Zr₃CrS₆ (space group R3̄, No. 148) by r2SCAN meta-GGA => largest spin moment within a sphere 3.39 μB
Mn₂Ca₂C₂N (space group C2/m, No. 12) by r2SCAN meta-GGA => largest spin moment within a sphere 1.77 μB
V3GaN (space group Cmcm) by r2SCAN meta-GGA => largest spin moment within a sphere 0.51 μB
Al₄Ni₂Fe (space group R3̄m, No. 166) by r2SCAN meta-GGA => largest spin moment within a sphere 1.87 μB
Sc₅Y₄ (space group Fmmm, No. 69) by r2SCAN meta-GGA => largest spin moment within a sphere 0.44 μB
Ga₂FeSe₃S (space group P1, No. 1) by r2SCAN meta-GGA => largest spin moment within a sphere 3.29 μB
4H-BaMnO3 (space group P63/mmc) by r2SCAN+U => largest spin moment within a sphere 2.56 μB, best other order less best altermagnet -49 meV per magnetic atom [experiment: BaMnO3 (P63cm): ordered moment 1.31 μB (for Mn, at 1.7 K, by neutron diffraction, on a powder)]
CoLiK₂F₆ (space group Immm, No. 71) by r2SCAN+U => largest spin moment within a sphere 3.15 μB
IrTiScO₆ (space group P3̄1c, No. 163) by r2SCAN meta-GGA => largest spin moment within a sphere 0.75 μB
AlPdRbF₆ (space group Pnma, No. 62) by r2SCAN meta-GGA => largest spin moment within a sphere 1.40 μB, best other order less best altermagnet -0.1 meV per magnetic atom
Ga₃IrV₁₂ (space group Pmmm, No. 47) by r2SCAN meta-GGA => largest spin moment within a sphere 0.66 μB
PtRhCr (space group C2/m, No. 12) by r2SCAN meta-GGA => largest spin moment within a sphere 2.60 μB